Calculated properties

| crystal | symmetry | system | theory | remark | result | measured |
|---|---|---|---|---|---|---|
| CaRhAlSi2 | I-4m2, no. 119 | - | hybrid DFT (HSE06) | - | cell volume per atom 17 Å³/atom | - |
| YGaTe2 | Amm2 | - | DFT (r2SCAN) | - | enthalpy of formation -1.1 eV per atom | - |
| stannite-type Cu2CdSiTe4 | - | +3% (110) biaxial strain, out-of-plane dimension fixed | SevenNet-l3i5+D3(BJ) (machine-learned potential) | without LO-TO splitting | highest Γ-point phonon frequency 325 cm-1 | - |
| HgCd4STe4 | R3m, no. 160 | - | r²SCAN+SOC | - | cell volume per atom 33 Å³/atom | - |
| AuCu6Zn | P4/mmm, no. 123 | with the lattice vectors of NiCu6Zn | DFT (PBEsol) | - | mean density of states in a window of roughly ±0.2 eV centred on EF 0.250 states/eV per atom | - |
| YLuZr | P3m1, no. 156 | - | DFT (PBEsol) | - | Debye temperature ΘD from the average sound velocity 218.5 K | - |
| RbSc2Cl7 | Cmmm, no. 65 | biaxially strained by +3% in the (001) plane | DD-PBE0 | - | calculated E_gap 5.0 eV | - |
| InGa3NAs3 | Pm, no. 6 | - | DFT (PBEsol) | - | cell volume per atom 20 Å³/atom | - |
| GaAl2As2Sb | I-4m2, no. 119 | - | DFT (PBEsol) | - | hole effective mass (harmonic mean over directions) 0.153 m_e; VRH shear modulus G 35.54 GPa; E_VRH 89.90 GPa; C11 118.2 GPa; C12 25.27 GPa | - |
| TiTaPd2Si2 | Amm2 | - | DFT (r2SCAN) | - | enthalpy of formation -0.4 eV per atom | - |
| AsSeBr | P21/m, no. 11 | - | vdW-DF3-opt2 | - | cell volume per atom 26 Å³/atom | - |
| SiSn | P-6m2, no. 187 | biaxially strained by +1% in the (0001) plane | PET-OMAD-S (machine-learned potential) | - | cell volume per atom 27 Å³/atom | - |
| Cd2Si2AsP3 | C2, no. 5 | with the lattice vectors of Cd2Ge2AsP3 | hybrid DFT (HSE06) | - | calculated E_gap 2.0 eV | - |
| Mg3Zn2Te5 | I-4m2, no. 119 | under uniaxial strain of +2.25% in the [001] direction | HSE12s | - | calculated E_gap 2.6 eV | - |
| double perovskite Ba2ScTaO6 | Fm-3m, no. 225 | - | SCAN+rVV10 | - | calculated E_gap 3.6 eV | band gap 4.66 eV (powder, diffuse reflectance) |
| LaAlSeS | Pm | - | hybrid DFT (HSE06) | - | average distance between each Se atom and its closest neighbour 2.572 angstrom; average distance between each S atom and its closest neighbour 2.428 angstrom | - |
| Mn4Pd3Ni | P4/mmm | - | HISS | - | net spin moment 2.4 μB/atom | - |
| Al5As2Sb3 | I-4m2, no. 119 | biaxially strained by +2% in the (001) plane | DFT (r2SCAN) | - | cell volume per atom 27 Å³/atom | - |
| Ge2S3Se | Pm, no. 6 | - | DFT (r2SCAN) | - | calculated minimum direct energy gap 0.599 eV | - |
| Ir3Si2Al | P4/mmm, no. 123 | - | DFT (PBEsol) | - | C33 400.3 GPa; C44 66.25 GPa; Voigt-Reuss-Hill Poisson ratio ν_VRH 0.341; longitudinal sound velocity vl (polycrystalline) 5.249 km/s; speed of sound (shear waves, polycrystal) 2.577 km/s; Debye temperature ΘD from the average sound velocity 364.1 K | - |
| RbNa2AuO2 | Pnnm | - | mBJ | - | calculated E_gap 3.4 eV | - |
| Zr2Co3Al | R-3m | - | hybrid DFT (HSE06) | - | incompressibility 163 GPa | - |
| C15 TaV2 | Fd-3m, no. 227 | biaxially strained by +1.6% in the (111) plane | DFT (PBEsol) | - | cell volume per atom 15 Å³/atom | unstrained TaV2 (Fd-3m): volume 15.29 Å³/atom (diffraction) |
| Mo6B3C | Amm2, no. 38 | - | DFT (r2SCAN) | - | mean density of states in a window of roughly ±0.2 eV centred on EF 0.475 states/eV per atom | - |
| Sc5InN6 | Pmmm, no. 47 | - | DFT (PBEsol) | - | calculated E_gap 0.4 eV | - |
| Zr6AuGa | Pm-3, no. 200 | - | rSCAN | - | mean density of states in a window of roughly ±0.2 eV centred on EF 0.890 states/eV per atom | - |
| Ti3Zr | Cmmm, no. 65 | with the lattice vectors of Sc3Zr | BLYP | - | calculated E_gap 0.0 eV | unstrained Ti0.75Zr0.25 (alloy, α (hcp), P63/mmc): band gap 0 eV (a metal, no gap) |
| Al2Ir | Pmmm, no. 47 | - | DFT (r2SCAN) | - | Debye temperature ΘD from the average sound velocity 419.9 K | - |
| ZrTiCu4In2 | P4/mmm, no. 123 | - | DFT (PBEsol) | - | enthalpy of formation -0.2 eV per atom | - |
| Lu2Ge2O7 | C2/m | - | HISS | - | cell volume per atom 13 Å³/atom | Lu2Ge2O7 (P41212): volume 12.43 Å³/atom (diffraction) |
| Sc5AgS8 | F-43m, no. 216 | - | PET-OMAD-S+D3(BJ) (machine-learned potential) | - | longitudinal sound velocity vl (polycrystalline) 5.395 km/s; speed of sound (shear waves, polycrystal) 2.103 km/s; Debye temperature ΘD from the average sound velocity 258.6 K | - |
| Mg2SnSiN4 | I-42m, no. 121 | under 10 GPa | DFT (r2SCAN) | - | cell volume per atom 11 Å³/atom | - |